orthorhombic Ca(VO)2(PO4)2 in Fdd2 / r2SCAN+U (remark: the magnetic order is undecided) / magnetization M 0.1 μB/atom
cubic Nb3Mn3C in Fd-3m / DFT-PBEsol / volume 13 Å³ per atom
(130)-oriented monoclinic dimethyltellurium diiodide surface in C2/c / DFT-r2SCAN (remark: perhaps lowered by a distortion) / surface energy γ 0.0 J/m^2
tetragonal Sr2NiIrO6 in I4/m / DFT-r2SCAN / mass density 7.19 g/cm^3 / signed distance to the hull of all other phases (positive above) -32 meV/atom / atomization energy per atom 5.17 eV/atom
(10-10)-oriented trigonal Na4Mg(SCN)6 surface in P-31c / DFT-r2SCAN / surface energy γ 0.2 J/m^2
(100)-oriented monoclinic Ti3CO surface in C2/c / DFT-r2SCAN / E_vac − E_F 4.5 eV
trigonal Ca2SF2 in P-3m1 / DFT-r2SCAN / shear modulus 43 GPa / Young's modulus E 108 GPa
LiLaO2 in P21/c / DFT-r2SCAN / theoretical E_g 4.2 eV
rhombohedral Bi6WO12 in R-3 / DFT-r2SCAN / shear modulus 28 GPa / Young's modulus E 74 GPa
(110)-oriented orthorhombic Sc2Ni3Si4 surface in Cmce, no spin / DFT-r2SCAN / E_vac − E_F 4.3 eV
zinc-blende beryllium selenide / DFT-r2SCAN / volume 17 Å³ per atom
trigonal bismuth monosulfide in P-3m1 / r2SCAN+rVV10 / volume 28 Å³ per atom
(331)-oriented cubic InGa7As8 surface in F-43m / DFT-r2SCAN (remark: may be polar) / surface energy γ 0.9 J/m^2
monoclinic Bi6Fe2Ti3O18 in Cm / r2SCAN+U / mass density 7.83 g/cm^3 / signed distance to the hull of all other phases (positive above) 26 meV/atom
tetragonal MnFeAl2 in P4/mmm / DFT-r2SCAN / magnetization M 0.0 μB/atom; vs measured: MnFeAl2 (alloy, Pm-3m): saturation moment per atom = 0.44 μB (2 K, SQUID)
rhombohedral SnP2S6 in R3, light: sun, lifetime: 1, gap: HSE06, bands: semilocal, shift: -0.39 / a photovoltaic cell's simulation (drift-diffusion from r2SCAN+rVV10 and HSE06, with an input set by hand) (remark: with an input set by hand) / solar cell efficiency 11.18 % / Voc (solar illumination) 1.01 V / short-circuit current density J_sc normalized to solar irradiance 137 mA/W / solar cell fill factor in sunlight 81 %
orthorhombic MgZr2O5 in Cmcm / derived from r2SCAN and from diffusion Monte Carlo on cohesion (with LDA's fixed nodes) / E_coh/V (DMC) 0.516 eV/Å³
trigonal CdMn2I6 in P-31m / r2SCAN+U+rVV10 / bulk modulus B 19 GPa
rhombohedral FeInF6 in R-3 / r2SCAN+U / volume 14 Å³ per atom
orthorhombic TaPt3 in Pmmn / DFT-r2SCAN / shear modulus 97 GPa / Young's modulus E 260 GPa
monoclinic sodium trititanate in P21/m, compare: mixture / BEEF-vdW against the same mixture relaxed again / reaction energy for formation from competing phases with the BEEF-vdW functional -6 meV/atom
rutile GeO2 in P42/mnm, no spin / DFT-r2SCAN / ΔH_f -1.8 eV/atom; vs measured: GeO2 (P42/mnm): formation enthalpy = -580.1 kJ/mol (298.15 K)
(10-10)-oriented hexagonal Ta2AuAl3 surface in P63/mmc / DFT-r2SCAN / surface energy γ 2.1 J/m^2
orthorhombic HgCd2Se2S in Cmc21 / DFT-HSE06 / theoretical lowest direct bandgap 1.20 eV
rhombohedral lead orthovanadate in R-3m / r2SCAN+rVV10 / magnetization M 0.0 μB/atom
A-site-ordered perovskite LaCu3Cr4O12 / r2SCAN+U / Young's modulus E 312 GPa
orthorhombic Ti3PbC in Cmcm / DFT-r2SCAN / magnetization M 0.0 μB/atom
tetragonal Hf5Ga3 in I4/mcm / DFT-r2SCAN / bulk modulus B 125 GPa
tetragonal FeIrO4 in I41md / r2SCAN+U / mass density 8.17 g/cm^3 / signed distance to the hull of all other phases (positive above) 8 meV/atom / DOS(E_F) 0.16 per eV per atom
triclinic Mg3FeO6 in P1 / DFT-r2SCAN / mass density 3.64 g/cm^3 / signed distance to the hull of all other phases (positive above) 125 meV/atom / atomization energy per atom 4.79 eV/atom
(11-20)-oriented rhombohedral PaV3O6 surface in R3 / r2SCAN+rVV10 / surface energy γ 1.8 J/m^2
orthorhombic PrMg2Ni in Cmcm / DFT-r2SCAN / bulk modulus B 56 GPa